Simulation summary

With rSCAN, we obtain for a freestanding sheet of orthorhombic GeS (1 layer) an electron affinity of 3.33 eV. Measurements on GeS (Pnma) find an electron affinity of 4.11 eV (photoemission ionisation energy minus band gap).
Calculations on a freestanding sheet of ZnAl2P2I2 with optB88-vdW (remark: doubtful) yield an electron affinity of 3.45 eV.
With GGA-PBEsol, we obtain for the (110) surface of chalcopyrite AgGaS2 (8.0 Å film) an electron affinity of 4.31 eV.
Calculations on the (11-20) surface of wurtzite InSb [P63mc] (9.4 Å film) with r²SCAN yield an electron affinity of 3.69 eV. In the lab, InSb (F-43m) shows an electron affinity of 4.6 eV.
With HSE06@PBE, we obtain for the (010) surface of InGa2Al3As6 [Cm] (18.3 Å film) an electron affinity of 3.99 eV.
Calculations on a freestanding sheet of WSSe with r²SCAN (remark: doubtful) yield an electron affinity of 4.18 eV.
With r2SCAN+D3(BJ), we obtain for a freestanding sheet of CdI2-type HfS2 (1 layer) an electron affinity of 5.04 eV.
With PW91, we obtain for the (100) surface of beta-Ga2O3 [C2/m] (6.1 Å film) an electron affinity of 5.14 eV. In experiments on it, the electron affinity is 4 eV (single crystal, (100) face, photoemission spectroscopy).
With LAK, we obtain for the (11-20) surface of Al2NP [P3m1] (5.2 Å film) an electron affinity of 3.63 eV.
With GGA-PBEsol, we obtain for the (010) surface of Ge2SiN4 [P21/m] (4.6 Å film) an electron affinity of 5.53 eV.
Calculations on a freestanding sheet of PbSn3O4 [Pmm2] (2 layers) with HSE06@PBE (remark: doubtful) yield an electron affinity of 3.64 eV.
With HSE06@PBE, we obtain for the (010) surface of Ge3Si [Imm2] (6.5 Å film, hydrogen-capped) an electron affinity of 3.31 eV.